DFT results

According to LDA+U+SOC, tetragonal MnCu₂SiS₄ (No. 121) has a magnetic moment of 0.62 μ_B/atom.
At the PBEsol level, Si_{P} in triclinic Mn₂MgP₂O₈F₂ (No. 2) (1 of 4 replaced) shows a total spin magnetic moment of the cell of 1 Bohr magnetons and a maximum spin magnetic moment on a single atom of 3.243 Bohr magnetons.
At the HSE06 level, In_{Pd}× (site 1 of 2) in tetragonal Pd₃Au₁₂In intermetallic (No. 123) (32 atoms per supercell) shows a density of states N(E) averaged over approximately E_F ± 0.4 eV of 0.285 states/eV per atom.
According to r2SCAN, Sn_{Zr} in cubic potassium zirconium tantalum oxide (K₂ZrTaO₆) (No. 225) (1 of 4 replaced) has a density of states N(E) averaged over approximately E_F ± 0.4 eV of 0.483 states/eV per atom.
At the vdW-DF2 level, V_{Al}× in hexagonal zirconium aluminum carbide (Zr₅AlC₂) (No. 187) (pure-element reservoirs, 32-atom supercell) (remark: doubtful: it includes the strain energy of another functional's geometry) shows an energy of formation of 2.25 eV.
According to PET-MAD-S 1.6 (machine-learned potential), Hg4Zn6SeSTe8 (Cm) has a cell volume per atom of 29.6 Å³ per atom.
According to HSE06, the (101) surface of InGa2Te4 (I-42m) (10.9 Å film) (remark: doubtful: it includes the strain energy of another functional's geometry) has a specific surface energy of 0.22 J/m².
At the HSE06 level, a neutral O interstitial in Ti6Bi2N (P-3m1) (27-atom cell) shows a density of states N(E) averaged over approximately E_F ± 0.4 eV of 0.680 states/eV per atom.
According to r²SCAN+SOC, Al_{La}× in tetragonal La₂Pd₄AuAl₃ intermetallic (No. 115) (pure-element reservoirs, 40-atom supercell) has an energy of formation of 2.52 eV.
At the MACE-MPA-0+D3(BJ) (machine-learned potential) level, monoclinic Bi₄Ca₄O₈I₃Br (No. 8) shows a bulk modulus B of 54 GPa.
At the HSE06 level, Te_{Sb} (site 3 of 3) in monoclinic Ga₂In₂AsSb₃ (No. 6) (1 of 12 replaced) (remark: doubtful: it includes the strain energy of another functional's geometry) shows an energy of substitution of 0.06 eV.
According to r2SCAN, V_{Cu}× in tetragonal ScCu₄ZnAl₂ intermetallic (No. 123) (pure-element reservoirs, 32-atom supercell) has an energy of formation of 0.45 eV.
At the rev-vdW-DF2 level, a sheet of MgCdI4 (P2/m) (1 layer) shows a CBM depth below vacuum of 4.24 eV.
According to PBEsol, the (101̄0) surface plane of trigonal AlGeO₃ (No. 162) (film thickness 8.4 Å) has a specific surface energy of 1.38 J/m².
At the LDA level, Ge substituting for Ga in CsGaS3 (P21/c) (1 in 8) shows a computed largest energy gap near the Fermi level of 1.168 eV and a computed HOMO-LUMO gap of 0.177 eV. In the lab, undoped CsGaS3 (P21/c) shows a band gap of 2.78 eV (powder, optical absorption edge).
According to r²SCAN+D3(BJ)-ATM+SOC, cubic Mg₂AuAg intermetallic (No. 225) has a computed bandgap of 0.00 eV.
According to PBEsol, a (110)-cut slab of RhCo intermetallic (approx. thickness: 9 Å, orientation: {100} (parent cubic basis), substitution: Al for outermost Co) has a density of states N(E) averaged over approximately E_F ± 0.2 eV of 1.390 states/eV per atom, a spin polarization near the Fermi level of -22.22 % and a maximum spin magnetic moment on a single atom of 1.755 Bohr magnetons.
At the r²SCAN+SOC level, the (001) surface plane of orthorhombic Mg₃PtPd intermetallic (No. 63) (film thickness 9.1 Å) shows a work function of 4.16 eV.
According to HSE06, V_{Se}× in tetragonal Pb₇S₅Se₂ (No. 139) (pure-element reservoirs, 28-atom supercell) (remark: doubtful: it includes the strain energy of another functional's geometry) has an energy of formation of 2.09 eV.
According to PBEsol+D3(BJ), Au_{Mg} in tetragonal magnesium cadmium sulfide (MgCdS₂) (No. 115) (1 of 8 replaced) (remark: doubtful: it includes the strain energy of another functional's geometry) has an energy of substitution of 4.18 eV.
At the HSE06 level, the (100) surface plane of monoclinic CoPt₃Ni₂ intermetallic (No. 12) (film thickness 12.9 Å) shows a magnetic moment of 0.94 μ_B/atom.
According to r2SCAN, Pb_{Ir} in tetragonal IrLaSiN (No. 129) (1 of 8 replaced) has an energy of substitution of 5.09 eV.
At the PBEsol level, Zr substituting for Nb in NbVGe2Sb2 (P4mm) (1 in 4) shows an energy of substitution of -0.69 eV.
At the SevenNet-0 (machine-learned potential) level, orthorhombic UAu₂Al₂ intermetallic (No. 67) (remark: not the ground state; without LO-TO splitting) shows a maximum zone-center phonon frequency (no LO-TO splitting) of 370 cm^-1.
At the PBEsol level, the (11-20) surface of Ga5N2P2Sb (R3m) (3.6 Å film) shows a CBM depth below vacuum of 3.57 eV.
According to PET-OMat-S (machine-learned potential), orthorhombic magnesium rhodium telluride (Mg₅Rh₆Te) (No. 65) has a cell volume per atom of 15.4 Å³ per atom.
According to HSE06, Sb_{Se} in trigonal Pb₂MgS₂Se (No. 156) (1 of 4 replaced) (remark: doubtful: it includes the strain energy of another functional's geometry) has an energy of substitution of 2.70 eV.
At the SOGGA11 level, a neutral Sn vacancy (site 3 of 5) in ScZr4Ni5Sn5 (R3m) (45-atom cell) (remark: doubtful: the average over energy may be far from the value at the Fermi level itself, and can even change the other way) shows a density of states N(E) averaged over approximately E_F ± 0.4 eV of 0.456 states/eV per atom.
According to rMS-RPBEl, the (001) surface plane of monoclinic hafnium sulfide (Hf₄S) (No. 13) (film thickness 5.7 Å) (remark: doubtful: it includes the strain energy of another functional's geometry) has a specific surface energy of 1.79 J/m².
At the PET-OMat-S (machine-learned potential) level, Hf2TiN2 (C2/m) shows a formation enthalpy of -1.53 eV per atom.
According to HSE06, trigonal GaBaGeH (No. 156) has a unit-cell edge length a of 4.335 Å, a lattice parameter c of 5.233 Å, a crystallographic density D_x of 5.473 g/cm^3, a mean nearest-neighbour distance of 2.151 Å and a minimum distance between any two atoms of 1.733 Å. Experimentally, it has a = 4.334, c = 5.189 Å (diffraction).
At the r2SCAN level, the (001) surface plane of tetragonal WCo₈ intermetallic (No. 139) (film thickness 7.0 Å) shows a magnetic moment of 1.42 μ_B/atom.